DFT results

Formula; Space group; System; measured; Method; Remark; Result
Be8HfTi3; #69; -; -; PET-MAD-S 1.6 (machine-learned potential); -; B_0 113 GPa
tetragonal potassium manganese fluoride; #140; +3% uniaxial strain along [001], other dimensions held; -; PBEsol+U; not the ground state; magnetic moment 1.00 μB per atom
Ca2MgNi4Al3; #115; on the lattice of Ca2MgPt4Al3; -; hybrid DFT (HSE06); -; calculated bandgap energy 0.00 eV
Cr4Ga; I4/m; -; -; PET-OMat-S (machine-learned potential); -; B_0 196 GPa
CePd2Al3In5; Cm; +3% biaxial strain in the (100) plane, other dimensions held; -; hybrid DFT (HSE06); -; magnetic moment 0.09 μB per atom
Ag6Ge2O7; #4; -2% uniaxial strain along [001]; -; PET-OMAD-S (machine-learned potential); -; "strain energy per atom 0.414 meV per atom; uniaxial stress (+ tensile, − compressive) -0.517 GPa"
LuCuO3; #221; -; -; DFT (r2SCAN); -; enthalpy of formation -1.97 eV atom⁻¹
CoRu7; #225; -; -; DFT-PBEsol; without LO-TO splitting; ω_max(Γ) 218 cm^-1
CaTl2Se2O8; R-3m; -; -; SevenNet-0 (machine-learned potential); -; B_0 14 GPa
rhodium; -; -1% biaxial strain in the (110) plane; unstrained Rh (Fm-3m): band gap = 0 eV (a metal, no gap); hybrid DFT (HSE06); -; calculated bandgap energy 0.00 eV
In3VO7; #160; -2% biaxial strain in the (0001) plane; -; DFT (r2SCAN); -; volume 14.5 A^3/atom
CoInAlSe4; #82; -; -; SevenNet-0 (machine-learned potential); -; "Voigt–Reuss–Hill shear modulus 15.27 GPa; aggregate Young's modulus Y (VRH) 38.61 GPa; elastic modulus C11 42.34 GPa; elastic modulus C12 20.24 GPa; elastic modulus C13 20.39 GPa; elastic modulus C33 39.45 GPa"
LiNaPb2Cl6; #146; -; -; hybrid DFT (HSE06); -; calculated bandgap energy 4.80 eV
Mn3Sn2; Pnma; -2.25% biaxial strain in the (001) plane; -; PET-OMat-S (machine-learned potential); -; volume 16.6 A^3/atom
C2H10N2OS3W; #14; -; -; rVV10; doubtful; hole eff. mass (directional harmonic avg.) 2.985 m0
CGeSi3; #12; at 8 GPa; -; GFN1-xTB (tight binding); -; calculated bandgap energy 0.00 eV
Sr2FeIr4Ge3; #115; -1.5% uniaxial strain along [110]; -; DFT (r2SCAN); -; "DOS near E_F (about ±0.2 eV) 0.482 states/eV per atom; DOS spin polarization near E_F -27.06 %; maximum local spin moment 3.244 μ_B; strain energy per atom 2.202 meV per atom; uniaxial stress (+ tensile, − compressive) -2.488 GPa"
mercury sulfide; #160; on the lattice of CdS; unstrained HgS (hexagonal, P3121): band gap = 2.0 eV (300 K); SOGGA; -; calculated bandgap energy 0.00 eV
scheelite-type calcium molybdate; -; -; band gap = 3.87 eV (powder, optical band gap); DFT (LDA); -; calculated bandgap energy 3.15 eV
C5H6N2S5; #2; -; -; r²SCAN+D3(BJ)-ATM; -; lowest optical phonon frequency at Γ (imaginary shown as negative) 35.94 cm^-1
TaRuSi; #62; -; -; LAK; -; DOS near E_F (about ±0.4 eV) 0.540 states/eV per atom
Cs5AuO2Te; #123; +0.75% uniaxial strain along [001]; -; hybrid DFT (HSE06); -; calculated bandgap energy 2.18 eV
HfWO4; #119; -; -; SevenNet-0 (machine-learned potential); doubtful: it relaxed to a cell whose proportions differ from the given one's by over 8%; B_0 126 GPa
La4Cd4SiGe3; #5; -; -; DFT-PBEsol; -; B_0 71 GPa
Y2IrCu3; #166; -; -; hybrid DFT (HSE06); -; volume 17.2 A^3/atom
LaPtGa3; #107; -; -; PET-OMat-S (machine-learned potential); -; lowest optical phonon frequency at Γ (imaginary shown as negative) 58.87 cm^-1
ScPt2Pb; Cmcm; -; -; MACE-MPA-0 (machine-learned potential); -; volume 20.2 A^3/atom
vanadium ditelluride; #58; -; -; hybrid DFT (HSE06); not the ground state; maximum local spin moment 1.784 μ_B
V2Au3; #139; -; -; DFT-PBEsol; -; volume 15.3 A^3/atom
TiTa2SiC4; #160; -; -; DFT (r2SCAN); -; volume 10.3 A^3/atom
Sc2HfZr3Zn6; #107; -2% biaxial strain in the (001) plane; -; DFT (r2SCAN); -; "unit cell dimension a 4.574 angstrom; c-axis lattice parameter 20.70 angstrom; crystal density 7.163 g/cm3; average nearest-neighbour interatomic distance 2.845 angstrom; minimum first-shell distance around Zr 2.858 angstrom; longest center-to-vertex distance in the Zr coordination polyhedron 2.906 angstrom"
Rb4BeAsP; #1; -; -; DFT (r2SCAN); -; calculated bandgap energy 1.21 eV